1. W3MoSe6Te2 (P3m1), +1.5% biaxial strain in the (0001) plane, other dimensions held: LDA electron band mass 0.58 mₑ
2. 14H-SiC (P3m1), at p = 7.5 GPa: PBE calculated band gap Eg 1.80 eV; vs observed: SiC (4H polytype, P63mc) at ambient pressure: band gap 3.26 eV
3. NaAgF2 (P4/mmm): BLYP (remark: doubtful) directional harmonic mean hole mass ⟨1/mh*⟩⁻¹ 1.401 mₑ
4. Al3 As1 Sb2 (P3m1), biaxially strained by -3% in the (112̄0) plane: LDA (VWN) (remark: doubtful: it includes the strain energy of another functional's geometry) elastic strain energy -4.873 meV/atom
5. Al5 In1 P6 (P31m): PBEsol calculated density 2.846 g/cm³, ⟨dNN⟩ 2.378 Å, lattice constant a 6.763 Å, lattice constant c 6.415 Å, average distance from the P site to its 4 nearest neighbors 2.398 Å
6. Cr4 Mo3 N8 Zr1 (Cm): PET-OMat-S (machine-learned potential) wavenumber of the lowest-lying optical phonon at the Brillouin zone centre (negative if imaginary) 127.7 cm-1
7. YBiCr2O6 (R3), +1.2% biaxial strain in the (0001) plane: BLYP net magnetization 0.60 Bohr magnetons per atom
8. Cl6 Cs2 Pt1 (Fm3̄m), [001] axis strained uniaxially by -1.5%: PBE (remark: without LO-TO splitting) highest Γ-point phonon frequency 317 cm-1; vs observed: unstrained Cl6 Cs2 Pt1 (Fm-3m): highest zone-centre phonon 335 cm⁻¹ (powder, Raman)
9. O4 Si1 Sn1 (P2), at p = 3 GPa: LDA calculated band gap Eg 2.03 eV
10. Al1 Mn1 Ni1 (P6₃/mmc), [11̄00] axis strained uniaxially by -1%: LDA net magnetization 1.04 Bohr magnetons per atom
11. Pt1 S4 Sn1 (P3̄m1), under biaxial strain of +2.25% in the (0001) plane, other dimensions fixed: PBE+D3(BJ) ⟨dNN⟩ 2.509 Å, shortest Sn nearest-neighbour distance 2.592 Å, maximum distance from Sn to its first-shell neighbors 2.592 Å
12. GaBN2 (Pmm2): LDA cell volume per atom 10.9 Å3/atom
13. SbInSeTe2, sheet: LDA formation enthalpy -0.19 eV/atom
14. Mg3 O8 Sn2 Zn1 (R3̄m): PBEsol lattice constant a 6.093 Å, lattice constant c 14.84 Å, calculated density 5.261 g/cm³, ⟨dNN⟩ 2.007 Å, shortest O nearest-neighbour distance 1.974 Å, maximum distance from O to its first-shell neighbors 2.100 Å
15. Au1 Cs2 I6 P1 (P4/mmm): PBEsol (remark: doubtful) D(E) averaged from about 0.2 eV below to about 0.2 eV above EF 0.280 states/eV per atom
16. Ge1 O8 Si1 Sn2 (I4̄): AM05 calculated min. direct gap 1.538 eV
17. NbMo2Si6 (C2/m): PET-MAD-S 1.6 (machine-learned potential) wavenumber of the lowest-lying optical phonon at the Brillouin zone centre (negative if imaginary) 167.1 cm-1
18. MnFeCo (I4mm), -3% uniaxial strain along [110], other dimensions held: PBEsol (remark: doubtful) net magnetization 0.29 Bohr magnetons per atom
19. Nb1 P2 Ta1 (P3m1): SevenNet-0 (machine-learned potential) (remark: doubtful: it relaxed to a cell whose proportions differ from the given one's by over 8%) wavenumber of the lowest-lying optical phonon at the Brillouin zone centre (negative if imaginary) -39.32 cm-1
20. Al2 Ca1 Ge2 (P3̄m1): LDA cell volume per atom 20.5 Å3/atom; vs observed: volume 21.68 Å³/atom (293 K, diffraction)
21. In1 N4 Sc1 Y2 (I4̄m2): PBEsol compression modulus 178 GPa
22. C1 Ge1 S1 Zn1 (Pmm2): PET-MAD-S 1.6 (machine-learned potential) compression modulus 106 GPa
23. Ge1 Sn1 (R3̄m): PET-MAD-S 1.6 (machine-learned potential) cell volume per atom 29.5 Å3/atom
24. Ge3 Si11 (Imm2): r2SCAN cell volume per atom 20.7 Å3/atom
25. Au1 In1 O2 (R3̄m): r2SCAN lattice constant a 3.325 Å, lattice constant c 18.58 Å, calculated density 9.630 g/cm³, ⟨dNN⟩ 2.085 Å, shortest In nearest-neighbour distance 2.185 Å, maximum distance from In to its first-shell neighbors 2.185 Å
26. V3Ga (Cmmm): LAK D(E) averaged from about 0.2 eV below to about 0.2 eV above EF 0.869 states/eV per atom, Fermi velocity averaged over the Fermi surface 3.222 10⁵ m/s
27. Al6PAs5 (P3m1), on the lattice of Ga6PAs5: PBE ⟨dNN⟩ 2.459 Å, average distance from the Al site to its 4 nearest neighbors 2.471 Å
28. In2Al3As5 (R3m), +1% biaxial strain in the (0001) plane: LDA directional harmonic mean hole mass ⟨1/mh*⟩⁻¹ 0.124 mₑ, elastic strain energy 2.037 meV/atom, direction-averaged in-plane stress σip (positive for tension) 1.400 GPa
29. Al4 As3 Sb1 (P4̄3m): PET-OMat-S+D3(BJ) (machine-learned potential) compression modulus 67 GPa
30. F5 O1 Rb2 V1 (Cmcm): r2SCAN calculated band gap on the k-point mesh, which may exceed the true gap (0 if below 0.1 eV) 3.07 eV
31. O4 Ru1 Ti1 (Cmmm): HSE06 calculated band gap Eg 0.00 eV
32. AgCdVO4 (Pnma): SevenNet-0 (machine-learned potential) cell volume per atom 14.1 Å3/atom; vs observed: volume 13.29 Å³/atom (diffraction)